{"compound": "Eu4As2O", "space_group": "#139", "method": "r²SCAN+rVV10", "formation energy per atom [eV per atom]": -1.90}
{"compound": "Sc3BO6", "space_group": "#62", "method": "G0W0@r²SCAN", "one-shot GW band gap [eV]": 7.04}
{"compound": "TlSc3Zr2N4 (thallium scandium zirconium nitride)", "space_group": "#194", "method": "r²SCAN", "calculated VBM–CBM gap [eV]": 0.00}
{"compound": "Cu3AuGaAl3O8", "space_group": "#166", "method": "r²SCAN", "bulk elastic modulus [GPa]": 185}
{"compound": "HfZrN2IBr", "space_group": "#11", "method": "HSE06", "calculated min. direct gap [eV]": 2.83}
{"compound": "Zn2Ge3O8", "space_group": "#9", "method": "r²SCAN", "average volume per atom [Å³ per atom]": 10.1, "measured": "Zn2Ge3O8 (P4332): volume 10.65 Å³/atom (diffraction)"}
{"compound": "YAu2", "space_group": "I4/mmm", "method": "r²SCAN+rVV10", "mass per unit volume [g/cm^3]": 13.02, "energy relative to competing phases [meV per atom]": -66, "cohesive energy of the solid [eV per atom]": 4.90, "total DOS at the Fermi energy [per eV per atom]": 0.34}
{"compound": "Na2Ba3O4 (sodium barium oxide)", "space_group": "#166", "method": "HSE06", "calculated min. direct gap [eV]": 3.82}